AgLi4Lu (No. 191) by AM05 (remark: doubtful: it includes the strain energy of another functional's geometry) => energy of mixing from LuAg5 and LuLi5 in the C2/m structure -29.18 meV/atom
PtPd4InGe (P4/mmm), neutral In-on-Pd antisite, 28-atom cell by DFT-r2SCAN => largest shift of a host atom 0.171 Å
Zn3TiZr2, thin film exposing the (101) face, around 12 Å thick, {310} surface in the parent cubic setting, substitutional Mg on the outermost Zn sites by DFT-PBEsol => mean distance to the nearest neighbour 2.774 Å, height between the outermost atoms 12.28 Å, distance from a replaced site to the nearest atom of the rest of the film 2.956 Å
W2O3I4 (No. 12), 2D sheet, 2L by rVV10 => cleavage energy 0.33 J/m2
Rh3RuHf4 (No. 139) by DFT-r2SCAN => lattice constant a 4.525 Å, lattice constant c 13.37 Å
double perovskite TiLa2MgO6, substitutional lutetium on the lanthanum site, substituted fraction x = 1/8 by DFT-PBEsol => lattice constant a 5.488 Å, lattice constant b 5.583 Å, lattice constant c 9.526 Å, mean distance from the doped site to its 8 nearest neighbours 2.448 Å, change in volume per atom -0.865 %
V3N2 (No. 167), neutral nitrogen self-interstitial, V-rich case, periodic cell with 40 atoms by DFT-PBEsol => defect formation energy 2.36 eV
silver monofluoride (AgF) (No. 194), neutral fluorine monovacancy, cell size N_atoms = 36 by DFT-r2SCAN => mean outward shift of the defect site's first shell of neighbours -0.143 Å, largest shift of a host atom 0.149 Å
Co3FeSc2, thin film exposing the (10-10) face, slab thickness of about 8 Å, indexed in the ordered cell, Sc atoms nearest the surface replaced with Zr by DFT-PBEsol => density of states within about 0.2 eV of the Fermi level 1.253 states/eV per atom, spin polarisation near the Fermi level -39.63 %, largest spin moment on one atom 1.958 μB
KSrBr3 (R-3), Se substituting for Br, 16.7% Se by MS1 => net spin moment of the cell 1 μB, largest spin moment on one atom 0.526 μB
MnCuGa (P-62m), (10-10) surface, 14.1 Å film by DFT-HSE06 => net moment 1.39 μB/atom
Sb2SeTe2 (No. 2), 2D sheet, 2L by MGGAC => calculated band gap 0.90 eV; vs observed: bulk Sb2SeTe2 (alloy, R-3m): band gap 0.38 eV (4.2 K, infrared transmission)